## Zr₄TiGa (space group P4/mmm, tetragonal)
DFT-r2SCAN results
mass per unit volume: 6.400 g/cc
mean distance to the closest neighbouring atom: 2.986 angstrom
a-axis lattice constant: 3.131 angstrom
unit-cell edge length c: 12.77 angstrom
mean bond length between the Ga site and its 12 nearest neighbours: 3.002 angstrom

## Mg2Cd3S4Se (space group R3m), +1.5% biaxial strain in the (10-10) plane, other dimensions held
DFT-PBEsol results
elastic strain energy: 4.284 meV per atom
direction-averaged in-plane stress σ_ip (positive for tension): 1.814 GPa

## RhSn₂ (space group Fm-3m, cubic), +2% biaxial strain in the (001) plane, other dimensions held
DFT-r2SCAN results
remark: without LO-TO splitting
maximum zone-center phonon frequency (no LO-TO splitting): 144 1/cm

## Zn₂OS (space group Pmmn, orthorhombic)
DFT-HSE06 results
ΔH_f: -1.01 eV per atom

## CaZnSSe (space group P-4m2)
PET-OMat-S (machine-learned potential) results
remark: without LO-TO splitting
maximum zone-center phonon frequency (no LO-TO splitting): 321 1/cm

## Fe3MnB2 (space group Fmm2)
DFT-HSE06 results
density of states N(E) averaged over approximately E_F ± 0.4 eV: 0.321 states/eV per atom
near-E_F spin polarization: -25.91 %
largest local magnetic moment (spin contribution): 3.302 Bohr magnetons

## LaYGaZn (space group F-43m, cubic)
DFT (LDA) results
cell volume per atom: 23.2 Å³/atom

## Sc2InYN4 (space group Cm)
DFT-r2SCAN results
cell volume per atom: 12.6 Å³/atom

## Au₂CuVTe₄ (space group P-42m, tetragonal)
DFT-HSE06 results
computed band gap: 0.88 eV

## Sr₂Ni₂In₅Sn (space group C2, monoclinic)
DFT-PBEsol results
density of states N(E) averaged over approximately E_F ± 0.4 eV: 0.507 states/eV per atom
G_H: 22.93 GPa
Young's modulus (Voigt–Reuss–Hill average): 60.97 GPa
highest phonon frequency at q = 0 for the cell used in the calculation: 230.0 1/cm
Poisson's ratio (Voigt–Reuss–Hill average): 0.329
polycrystalline longitudinal sound velocity: 3.616 km s⁻¹

## AgBSe₂ (space group C2/m, monoclinic)
DFT-HSE06 results
cell volume per atom: 20.7 Å³/atom

## Pt₅Sn (space group P-1, triclinic)
r2SCAN+SOC results
density of states N(E) averaged over approximately E_F ± 0.4 eV: 0.719 states/eV per atom

## COSe (space group R3m, rhombohedral)
rev-vdW-DF2 results
remark: without LO-TO splitting
maximum zone-center phonon frequency (no LO-TO splitting): 1954 1/cm

## NiCuAl₂ (space group P-6m2, hexagonal)
DFT-PBEsol results
B_0: 138 GPa

## CuNiSb2 (space group P-3m1)
vdW-DF3-opt2 results
cell volume per atom: 18.3 Å³/atom
experimental value: volume 18.26 Å³/atom (diffraction)

## CoNi₃S₄ (space group P-43m, cubic)
DFT-r2SCAN results
magnetization M: 0.18 μ_B/atom